Calculated properties

rock-salt TaC (Fm-3m); PBEsol; volume: 10.9 Å3/atom; vs experiment: volume 11.04 Å³/atom (diffraction)